PaNiAg4 [Cmcm] | r2SCAN meta-GGA | E_form -0.07 eV per atom
Sb2SiTe5 [P-1] | r²SCAN+rVV10 | E_form -0.11 eV per atom
SrLa2Fe2O7 [I4mm] | UppASD on a fit to orders in HSE06 | AFM transition temperature T_N (as used in spin dynamics) 663 K | f_max of the magnon dispersion at room temperature 20.9 THz | linewidth of the highest spin-wave mode at room temperature 1.6 THz
YSe2F [P21] | r²SCAN+rVV10 | E_form -2.38 eV per atom
CuFeO2 [P3m1] | r²SCAN+U | volume per atom 12.0 Å³ per atom [lab value: CuFeO2 (R-3m): volume 11.41 Å³/atom (diffraction)]
Sr3CoFeO5 [Cm] | r²SCAN+U | volume per atom 14.4 Å³ per atom
LaAl2 [P4_2/mmc] | r2SCAN meta-GGA | crystallographic density D_x 4.15 g cm⁻³ | energy relative to competing phases 30 meV atom⁻¹ | energy of cohesion 4.22 eV per atom | density of states at the Fermi level 0.60 per eV per atom [lab value: LaAl2 (Fd-3m): density 4.74 g/cm³ (X-ray density)]
Mn2SiO4 [R-3] | r2SCAN meta-GGA (remark: not an altermagnet) | maximum spin polarization of the current over all directions 0.00 % | maximum altermagnetic splitting ΔE_max 0.00 eV | average AM spin splitting 0.000 eV